Simulation summary

When Ca₃Zn₃BiAs₂H₃ (space group #146) (lattice fixed to that of Ca₃Zn₃BiSb₂H₃) is calculated with hybrid DFT (HSE06), the calculated Eg is 1.6 eV. Experimentally, unstrained Ba2BiSbO6 (C2/m) has a volume of 15.54 Å³/atom (diffraction). We ran DFT (r2SCAN) on Ba2BiSbO6 (space group C2/m) (+2% uniaxial strain along [100]) and found that its atomic volume is 16 Å^3/atom. When Cd₄SnTe₅ (space group #166) is calculated with DFT-PBEsol (remark: without LO-TO splitting), the maximum zone-center phonon frequency (no LO-TO splitting) is 147 cm⁻¹. We ran DFT-PBEsol on RbCa₂TaO₅ (space group #71) and found that its softest optical mode frequency at q = 0 (negative if unstable) is 92.33 cm⁻¹, its ε∞ (isotropic average) is 4.099, its mean phonon thermal conductivity κph at a temperature of 300 K is 3.056 W/(m K), its isotropic average of the lattice thermal conductivity tensor at 300 K in the absence of isotopic disorder is 3.065 W/(m K) and its long-wavelength index of refraction (isotropic average) is 2.025. When ordered Li₀.₅Rb₀.₅NaSe (space group #99) is calculated with DFT-PBEsol, the softest optical mode frequency at q = 0 (negative if unstable) is -94.20 cm⁻¹, the ε∞ (isotropic average) is 4.354 and the long-wavelength index of refraction (isotropic average) is 2.087. We ran DFT-PBEsol on Mg₂NiCu (space group #123) and found that its ΔHf is -0.1 eV per atom. We ran DD-r2SCANH on Ga₅AlAs₆ (space group #156) and found that its calculated Eg is 1.5 eV. When BaMg₃Se₄ (space group #194) is calculated with BEEF-vdW, the atomic volume is 25 Å^3/atom. We ran hybrid DFT (HSE06) on YCo₂P₂ (space group #139) ((100) in-plane biaxial strain of -0.8%) and found that its atomic volume is 13 Å^3/atom. We ran PBEsol+D3 on Br3F (space group Cmc21) and found that its ΔHf is -0.7 eV per atom. When MgCd₂SeTe₂ (space group #8) is calculated with DD-r2SCANH, the calculated minimum direct energy gap is 2.235 eV. We ran PET-MAD-S 1.6 (machine-learned potential) on KTaF₆ (space group #225) and found that its atomic volume is 23 Å^3/atom. When Sr₈RuIr₃ (space group #221) is calculated with rVV10, the electronic DOS in a window of about ±0.4 eV centered on the Fermi energy is 0.784 states/eV per atom. We ran DFT (r2SCAN) on Cd3Mg3S5Te (space group P3m1) and found that its atomic volume is 25 Å^3/atom. When Ir₅Ni (space group #123) is calculated with SevenNet-0 (machine-learned potential), the atomic volume is 14 Å^3/atom. When KCaBiI₆ (space group #149) ((0001) in-plane biaxial strain of +0.8%) is calculated with DFT (r2SCAN), the lattice constant a is 8.045 angstrom, the lattice constant c is 7.571 angstrom, the density is 4.108 g/cc, the average nearest-neighbour interatomic distance is 3.159 angstrom, the minimum first-shell distance around Bi is 3.104 angstrom and the longest Bi–X distance (X = first-shell neighbor) is 3.104 angstrom. When Cs₂TiTeO₆ (space group #225) is calculated with DFT-PBEsol, the incompressibility is 147 GPa. When Hf2PtS5Se (space group P3m1) (+2% uniaxial strain along [1-100], other dimensions held) is calculated with r2SCAN+D3(BJ), the strain energy is 4.310 meV/atom and the σ_uniaxial (tensile > 0) is 3.167 GPa. When Sn₅PbAs₆ (space group #8) is calculated with r2SCAN+D3(BJ), the softest optical mode frequency at q = 0 (negative if unstable) is 38.26 cm⁻¹. When D022 Pd₃In (ε_[110] = +2.25%, uniaxial) is calculated with MVS, the electronic DOS in a window of about ±0.2 eV centered on the Fermi energy is 0.341 states/eV per atom and the avg. Fermi velocity vF is 7.633 10⁵ m/s. Experimentally, unstrained LiNbO3 (R3c) has a smallest direct gap of 4.0 eV (single crystal, 298 K, direct transition). When ilmenite-type LiNbO₃ ((0001) in-plane biaxial strain of -0.5%) is calculated with DD-RSH-CAM, the calculated minimum direct energy gap is 6.918 eV. When CsBi₂F₇ (space group #65) (+1.5% [001] uniaxial strain, lateral dimensions fixed) is calculated with hybrid DFT (HSE06), the calculated Eg is 4.8 eV. We ran PET-OMAD-S (machine-learned potential) on Cu₂AgC₃N₃S₃ (space group #8) and found that its G_Hill is 12.07 GPa, its E_VRH is 33.22 GPa, its highest Gamma-point phonon wavenumber of the calculated cell is 2179 cm⁻¹, its mixing enthalpy with respect to R3m CuCNS and R3m AgCNS is 2.000 meV/atom, its Poisson's ratio (Voigt–Reuss–Hill average) is 0.377 and its polycrystalline longitudinal sound velocity is 4.414 km/s. We ran GFN1-xTB (tight binding) on InGa₃P₃Bi (space group #160) and found that its atomic volume is 26 Å^3/atom. When α-Ti (space group P63/mmc) (+2.4% biaxial strain in the (10-10) plane, other dimensions held) is calculated with GFN1-xTB (tight binding) (remark: without LO-TO splitting), the maximum zone-center phonon frequency (no LO-TO splitting) is 280 cm⁻¹. When Cs2K2ZnBi2 (space group R-3m) is calculated with DFT-PBEsol, the θD^el is 106.0 K. When TaS₂ (space group #8) is calculated with DFT (LDA), the electronic DOS in a window of about ±0.4 eV centered on the Fermi energy is 0.637 states/eV per atom. When ordered ZrTaSi₀.₂₅Ge₀.₇₅ (space group #38) is calculated with DFT-PBEsol, the electronic DOS in a window of about ±0.4 eV centered on the Fermi energy is 0.509 states/eV per atom. We ran hybrid DFT (HSE06) on HgIn2PbBr4 (space group C2/m) and found that its atomic volume is 35 Å^3/atom. When Ti₃Co (space group #71) is calculated with DFT-PBEsol (remark: without LO-TO splitting), the maximum zone-center phonon frequency (no LO-TO splitting) is 315 cm⁻¹. When lithium niobite (LiNbO₂) (+2% equibiaxial strain in (101̄0), other strain components zero) is calculated with DFT (r2SCAN), the strain energy is 8.918 meV/atom and the ⟨σ∥⟩ (tension positive) is 7.136 GPa. We ran DFT (r2SCAN) on GaAl₃N₃As (space group #6) (+1.6% [100] uniaxial strain, lateral dimensions fixed) and found that its electronic DOS in a window of about ±0.2 eV centered on the Fermi energy is 0.050 states/eV per atom, its strain energy is 2.991 meV/atom and its σ_uniaxial (tensile > 0) is 4.527 GPa.